Calculated properties

fluorite-type MgF<sub>2</sub> by DFT-r2SCAN (remark: without LO-TO splitting) => ω<sub>max</sub>(Γ) 408 cm-1 [expt.: MgF2 (rutile, P42/mnm): highest zone-centre phonon 511.2 cm⁻¹ (single crystal, 300 K, Raman spectroscopy)]
ScTaO<sub>4</sub> (P2<sub>1</sub>, #4) by MACE-MPA-0 (machine-learned potential) (remark: without LO-TO splitting) => ω<sub>max</sub>(Γ) 792 cm-1
Hf<sub>4</sub>WC<sub>5</sub> (R-3m, #166) by MACE-MPA-0 (machine-learned potential) (remark: without LO-TO splitting) => ω<sub>max</sub>(Γ) 685 cm-1
Nb<sub>2</sub>Ru<sub>3</sub>Co<sub>3</sub> (P-4m2, #115) by PET-OMat-S (machine-learned potential) (remark: without LO-TO splitting) => ω<sub>max</sub>(Γ) 221 cm-1
CsCl-type TiPt, at 9 GPa by DFT-PBE (remark: without LO-TO splitting) => ω<sub>max</sub>(Γ) 164 cm-1
GeSe, isolated sheet, +0.75% biaxial strain in its plane by DFT-PBE (remark: without LO-TO splitting) => ω<sub>max</sub>(Γ) 233 cm-1
CuRhAs (P-62m, #189) by PET-OMat-S (machine-learned potential) (remark: without LO-TO splitting) => ω<sub>max</sub>(Γ) 246 cm-1
BiSb<sub>3</sub>SeTe<sub>5</sub> (Cm, #8) by PET-MAD-S 1.6+D3(BJ) (machine-learned potential) (remark: without LO-TO splitting) => ω<sub>max</sub>(Γ) 187 cm-1
TaSi<sub>4</sub>C<sub>5</sub> (R3m, #160) by GFN1-xTB (tight binding) (remark: without LO-TO splitting) => ω<sub>max</sub>(Γ) 808 cm-1
Hf<sub>5</sub>SiN<sub>8</sub> (I-4, #82) by PET-OMat-S (machine-learned potential) (remark: without LO-TO splitting) => ω<sub>max</sub>(Γ) 797 cm-1
NaAuAs (P6<sub>3</sub>/mmc, #194) by PET-MAD-S 1.6 (machine-learned potential) (remark: without LO-TO splitting) => ω<sub>max</sub>(Γ) 203 cm-1
Zr<sub>2</sub>N<sub>2</sub>O (I4/mmm, #139), at 1.5 GPa by PET-MAD-S 1.6 (machine-learned potential) (remark: without LO-TO splitting) => ω<sub>max</sub>(Γ) 746 cm-1
W<sub>4</sub>MnFeB<sub>4</sub> (P4/m, #83) by SevenNet-l3i5 (machine-learned potential) (remark: without LO-TO splitting) => ω<sub>max</sub>(Γ) 552 cm-1
Y2PtZn (P4/mmm), +0.5% biaxial strain in the (001) plane by DFT-r2SCAN (remark: without LO-TO splitting) => ω<sub>max</sub>(Γ) 188 cm-1
wurtzite AlAs, +3% biaxial strain in the (0001) plane by CHGNet 0.3.0 (machine-learned potential) (remark: without LO-TO splitting) => ω<sub>max</sub>(Γ) 213 cm-1 [expt.: unstrained AlAs (zinc blende, F-43m): highest zone-centre phonon 363 cm⁻¹ (Raman)]
AlIn<sub>2</sub>GaO<sub>6</sub> (R3, #146) by MACE-MPA-0 (machine-learned potential) (remark: without LO-TO splitting) => ω<sub>max</sub>(Γ) 628 cm-1